Ga$_5$AsSb$_4$ (I$\bar{4}$m2) was studied in PET-OMAD-S (machine-learned potential), where its volume equals 27 Å3/atom. Within r²SCAN, Ti$_2$AgGa intermetallic (Fm$\bar{3}$m) is found to have a volume of 16 Å3/atom. In experiments on Sr2PbO4 (Pbam), the volume is 15.47 Å³/atom (diffraction). Within MACE-MPA-0 (machine-learned potential), strontium orthoplumbate (P2$_1$/m) is found to have a volume of 20 Å3/atom. Within PET-MAD-S 1.6 (machine-learned potential), AgAsSe (Pnma) is found to have a volume of 26 Å3/atom. YTeF (Cmcm) was studied in HISS, where its volume equals 25 Å3/atom. Rb2MgCl4 (I4/mmm) was studied in MACE-MPA-0 (machine-learned potential), where its volume equals 30 Å3/atom. In the lab, SrSi (Cmcm) shows a volume of 27.64 Å³/atom (diffraction). Within HSE06, CrB-type strontium monosilicide is found to have a volume of 28 Å3/atom. Ba$_2$AgAu intermetallic (P3m1) was studied in WC, where its volume equals 39 Å3/atom.